Calculated properties

PBE+D3(BJ) gives a two-dimensional crystal of MoWS$_{2}$Se$_{2}$ (Pm, No. 6) (layer count 1) a cleaving energy of 0.58 J/m². DFT-PBE predicts that MoP (P-6m2) (remark: doubtful: it includes the strain energy of another functional's geometry) has a formation energy per atom of -0.66 eV per atom. HSE06@PBE gives a two-dimensional crystal of GST-124 (GeSb$_{2}$Te$_{4}$) an E$_{vac}$ − E$_{VBM}$ of 5.05 eV. DFT-PBEsol predicts that a (001) thin film of caesium chloride (CsCl) (≈14 Å thick, Cs → Ag substitution at the outermost Cs sites) has a calculated minimum direct band gap of 2.301 eV. SevenNet-l3i5 (machine-learned potential) gives a neutral arsenic-site vacancy (V$_{As}$) (site 5 of 5) in Ga$_{8}$In$_{2}$As$_{5}$Sb$_{5}$ (P1, No. 1) (40-atom supercell, referenced to the pure elements) a defect formation energy of 1.74 eV. In experiments on Al (Fm-3m), the Poisson's ratio is 0.355 (polycrystal, rolled), the longitudinal speed of sound is 6.32 km/s (at 5 MHz), the transverse speed of sound is 3.04 km/s (polycrystal, 295 K) and the Debye temperature is 428 K (low-temperature value). DFT-r2SCAN predicts that fcc aluminium has a Poisson's ratio (Hill) of 0.314, a polycrystalline longitudinal sound velocity of 7.162 km s⁻¹, a transverse acoustic velocity v$_{T}$ in polycrystalline form of 3.733 km s⁻¹ and a Θ$_{D}$ (elastic) of 494.0 K. DFT-PBEsol gives Al$_{2}$AgTi (P4/mmm, No. 123) a density of electronic states g(E) within roughly 0.2 eV on either side of the Fermi level of 0.553 states/eV per atom, a mean carrier speed at the Fermi energy of 4.011 10⁵ m/s, a G$_{H}$ of 50.25 GPa, a VRH-averaged elastic modulus E of 132.0 GPa, a c$_{11}$ of 200.3 GPa and a c$_{12}$ of 52.12 GPa. PET-OMat-S (machine-learned potential) predicts that a bismuth dopant on a germanium site (Bi$_{Ge}$) (site 1 of 2) in SnGeSiN$_{4}$ (Pm, No. 6) (1 out of 4) has a ΔE$_{sub}$ of 3.97 eV. DFT-PBE predicts that the neutral fluorine self-interstitial (F$_{i}$) in ReO3-type aluminum trifluoride (calculated in a cell of 32 atoms) has a total spin moment m$_{s}$ of the cell of 1 Bohr magnetons and a largest single-site spin moment (m$_{max}$) of 0.800 Bohr magnetons. DFT-PBEsol gives an antimony dopant on a tin site (Sb$_{Sn}$) in SnCo$_{2}$V (Fm$\bar{3}$m, No. 225) (1 out of 8) a density of electronic states g(E) within roughly 0.4 eV on either side of the Fermi level of 1.087 states/eV per atom, a near-E$_{F}$ spin polarization of 25.23 %, a total spin moment m$_{s}$ of the cell of 24.52 Bohr magnetons and a largest single-site spin moment (m$_{max}$) of 1.046 Bohr magnetons. DFT-PBEsol gives a zirconium dopant on a titanium site (Zr$_{Ti}$) (site 2 of 2) in Ti$_{3}$HfN$_{4}$ (R$\bar{3}$m, No. 166) (1 out of 12) a density of electronic states g(E) within roughly 0.4 eV on either side of the Fermi level of 0.383 states/eV per atom. PET-MAD-S 1.6 (machine-learned potential) gives Sn$_{4}$GeC$_{3}$ (P$\bar{4}$3m, No. 215) a formation energy per atom of 0.77 eV per atom. DFT-r2SCAN predicts that NbTiN$_{2}$ (P$\bar{6}$m2, No. 187) has a density of electronic states g(E) within roughly 0.2 eV on either side of the Fermi level of 0.595 states/eV per atom and a mean carrier speed at the Fermi energy of 2.441 10⁵ m/s. DFT-PBEsol gives a neutral vanadium-site vacancy (v$_{V}$) in VGe$_{3}$ (Pm$\bar{3}$n, No. 223) (calculated in a cell of 32 atoms) a density of electronic states g(E) within roughly 0.4 eV on either side of the Fermi level of 0.662 states/eV per atom, a near-E$_{F}$ spin polarization of -6.85 %, a total spin moment m$_{s}$ of the cell of 11.88 Bohr magnetons and a largest single-site spin moment (m$_{max}$) of 1.455 Bohr magnetons. optB88-vdW gives the (11-20) surface of InAlO3 (R3c) (7.7 Å film) (remark: doubtful: it includes the strain energy of another functional's geometry) a surface energy of 1.52 J/m². BLYP predicts that the (11-20) surface of InGaTe2 (R-3m) (6.4 Å film) has a work function φ of 4.14 eV. As measured, BN (hexagonal (h-BN), P63/mmc) has a smallest direct gap of 6.4 eV (film, 300 K, photocurrent spectroscopy). HSE06@PBE gives a two-dimensional crystal of boron nitride (BN) (Fmm2, No. 42) (N = 4 layers) a calculated minimum direct band gap of 5.435 eV. In the lab, bulk SiO2 (P42/mnm) shows an optical gap of 8.75 eV (single crystal, 290 K, optical absorption threshold). DFT (LDA) gives the (110) surface of stishovite (SiO2) (P42/mnm) (15.0 Å film) a calculated E$_{gap}$ of 3.79 eV. DFT-PBE gives a (100) thin film of AlGaN$_{2}$ (~10 Å thick ({11-20} of the parent hexagonal lattice), outermost Al replaced by Sb) a mean nearest-neighbour (NN) spacing of 1.906 Å, a separation of the outermost nuclei along the surface normal of 8.721 Å and a distance from a substituted site to the nearest host atom in the film of 2.053 Å. DFT-r2SCAN predicts that the (110) surface of zinc-blende AlP (F-43m) (9.7 Å film) has a surface energy of 1.05 J/m². In the lab, bulk Ca2Sn (Pnma) shows a band gap of 0.9 eV (298 K, from conductivity slope or optical absorption edge, not stated which). DFT-r2SCAN predicts that the (001) surface plane of dicalcium stannide (Ca$_{2}$Sn) (Pnma, No. 62) (4.8 Å slab) has a calculated E$_{gap}$ of 0.00 eV. In experiments on Ra (Im-3m), a = 5.148 Å (cI2, 298 K) and the density is 5.5 g/cm³ (bcc, 293.15 K). DFT-r2SCAN predicts that Ra (Im-3m) has a unit cell dimension a of 5.262 Å, a volumetric mass density of 5.153 g/cm³, a mean nearest-neighbour (NN) spacing of 4.557 Å and a minimum atomic pair distance r$_{min}$ of 4.557 Å. DFT (LDA) predicts that a neutral S-on-Se antisite in TaWS3Se (P3m1) (24-atom cell, from the pure elements) (remark: doubtful: it includes the strain energy of another functional's geometry) has a defect formation energy of -0.57 eV. DFT (LDA) gives the (111) surface plane of γ′-Co$_{3}$Ta (8.3 Å slab) (remark: doubtful: it includes the strain energy of another functional's geometry) a surface energy of 3.23 J/m².